## rhombohedral perovskite PrAlO$_{3}$
DFT-HSE06 results
remark: 4f levels left out
calculated bandgap: 5.49 eV

## orthorhombic ordered Sr$_{0.5}$Ca$_{0.5}$CuO$_{2}$ in Amm2, no. 38
DFT-r2SCAN results
spin polarization of the current (negative for minority spin): 0.0 %
lowest intraband plasma frequency over all polarization directions: 0.19 eV
free-carrier plasma frequency along the direction where it is highest: 5.54 eV
ρ$_{0λ}$: 26.6 10⁻¹⁶ Ω m²
minimum ρλ over the transport axes: 8.9 10⁻¹⁶ Ω m²
RMS Fermi velocity v$_{F}$,rms: 5.55 10⁵ m/s

## Na2ZnGeO4 in Pc
r2SCAN+rVV10 results
net spin moment: 0.00 Bohr magnetons per atom

## rhombohedral BaAl$_{2}$O(BO$_{3}$)$_{2}$ in R32, no. 155
DFT-r2SCAN results
theoretical density: 3.02 g/cm^3
formation energy ΔE$_{cp}$ relative to the most competing phases: 13 meV per atom
cohesive energy (E$_{coh}$): 6.52 eV per atom

## tetragonal BaF in P4/nmm, no. 129
vdW-DF3-opt2 results
theoretical density: 3.89 g/cm^3
formation energy ΔE$_{cp}$ relative to the most competing phases: 95 meV per atom
DOS at E$_{F}$: 0.74 per eV per atom

## monoclinic Zr$_{3}$SnO$_{8}$ in P2, no. 3
r2SCAN, of the electrons alone, at long wavelengths results
refractive index: 2.136
birefringence magnitude: 0.089

## cubic LiMgGe in F$\bar{4}$3m, no. 216
DFT-r2SCAN results
theoretical density: 2.79 g/cm^3
cohesive energy (E$_{coh}$): 2.60 eV per atom
DOS at E$_{F}$: 0.546 per eV per atom

## monoclinic Sr$_{3}$Mn$_{4}$Hg$_{2}$P$_{6}$ in C2/m, no. 12
r2SCAN+rVV10 results
volume: 21.0 Å³/atom

## CsPdTlP2 (cesium palladium thallium phosphide) in #63
r2SCAN+rVV10 results
volume: 27.3 Å³/atom

## tetragonal SrHg$_{2}$IF in P4/nmm, no. 129
r2SCAN, from the optical spectrum results
free-carrier plasma energy: 1.79 eV

## tetragonal NaHg in I4/mmm, no. 139, wavelength: 800, thickness: 10
DFT-PBEsol results
reflectivity difference ΔR between polarisations at λ = 800 nm: 5 points

## monoclinic CrSb$_{2}$S$_{4}$Br in C2/m, no. 12
r2SCAN+rVV10 results
largest principal effective mass of holes: 3.12 m_e
splitting between the top two valence bands at the VBM: 0.35 eV
smallest splitting between the lowest and next conduction bands near the conduction band minimum: 0.23 eV
minimum energy spacing between the highest and second-highest valence bands near the band edge: 0.20 eV

## monoclinic CsCuH$_{2}$ in C2/c, no. 15
DFT-r2SCAN results
formation energy: -0.21 eV per atom

## cubic Na$_{2}$AgPb in F$\bar{4}$3m, no. 216
DFT-PBEsol results
logarithmic average phonon frequency ω$_{log}$: 6.7 meV
defect-free London length λ$_{L}$: 49 nm
superconducting coherence length in the clean limit: 5582 nm
twice the first moment of the Eliashberg function α²F(ω): 32 meV²

## β-TeO$_{3}$
r2SCAN+rVV10 results
formation energy: -1.01 eV per atom
lab value: formation enthalpy = -352 kJ/mol

## trigonal In$_{3}$NbMoS$_{4}$ in P3m1, no. 156
vdW-DF3-opt2 results
volume: 21.2 Å³/atom

## tetragonal LaPt$_{3}$Si in P4mm, no. 99
isotropic Eliashberg theory in r2SCAN results
isotropic Eliashberg T$_{c}$ (r2SCAN): 1.6 K
lab value: superconducting temperature = 0.6 K

## tetragonal SrGa$_{2}$Si$_{2}$ in I4/mmm, no. 139
DFT-r2SCAN results
net spin moment: 0.00 Bohr magnetons per atom

## trigonal Mg$_{2}$In$_{2}$SeS$_{4}$ in P$\bar{3}$m1, no. 164
Boltzmann equation in r2SCAN+rVV10 results
mean κ$_{lat}$ at T = 300 K obtained by solving the phonon Boltzmann equation with r2SCAN force constants: 6.53 W m⁻¹ K⁻¹
κ$_{lat}$ along the lowest-conductivity axis (T = 300 K, BTE, r²SCAN): 1.61 W m⁻¹ K⁻¹
fraction of the phonon thermal conductivity carried by interband tunneling at 300 K (r2SCAN BTE): 2 %
mean phonon Γ/ω (r2SCAN+vdW, 300 K): 2.3 %
κ$_{lat}$ anisotropy (most conductive over least conductive direction) at T = 300 K in r2SCAN with a dispersion correction: 5.6

## cubic Hf$_{3}$Ni$_{3}$Sb$_{4}$ in I$\bar{4}$3d, no. 220
DFT-r2SCAN results
calculated minimum direct energy gap: 0.84 eV

## AlB2-type MgB$_{2}$ in P6/mmm, no. 191
PBEsol, at 300 K with vibrations results
atomic volume at 300 K with phonon contributions (PBEsol): 9.63 Å³/atom
lab value: volume = 9.68 Å³/atom (diffraction)

## hexagonal SrGe$_{3}$ in P6$_{3}$/mmc, no. 194
DFT-r2SCAN results
volume: 23.6 Å³/atom

## tetragonal CsRh$_{2}$BiAs in P4/nmm, no. 129
r2SCAN, from the Fermi surface results
direction-averaged plasma frequency: 3.01 eV

## rhombohedral Li$_{2}$BaMg$_{2}$Si$_{2}$ in R$\bar{3}$m, no. 166
r2SCAN+rVV10 results
net spin moment: 0.00 Bohr magnetons per atom

## tetragonal Ni$_{3}$CdZn$_{2}$ in P4/mmm, no. 123
DFT-r2SCAN results
DOS at E$_{F}$: 0.31 per eV per atom

## tetragonal MgTi$_{2}$Rh$_{2}$Sn$_{2}$ in I$\bar{4}$2d, no. 122
DFT-r2SCAN results
volume: 17.6 Å³/atom

## NbOF3 in Imm2
r2SCAN+rVV10 results
formation energy: -3.22 eV per atom

## tetragonal CrS in P4$_{2}$/mmc, no. 131
DFT-r2SCAN results
volume: 20.2 Å³/atom
lab value: CrS (P63/mmc): volume = 14.81 Å³/atom (diffraction)

## Bi2TeSeS in R3m
r2SCAN+rVV10 results
net spin moment: 0.00 Bohr magnetons per atom

## orthorhombic TlOBr in Pmmn, no. 59
r2SCAN+rVV10 results
net spin moment: 0.00 Bohr magnetons per atom

## orthorhombic LiSc$_{2}$O$_{3}$ in Cmmm, no. 65
DFT-r2SCAN results
volume: 10.2 Å³/atom

## ilmenite NaBiO3 in R-3
DFT-r2SCAN results
incompressibility: 68 GPa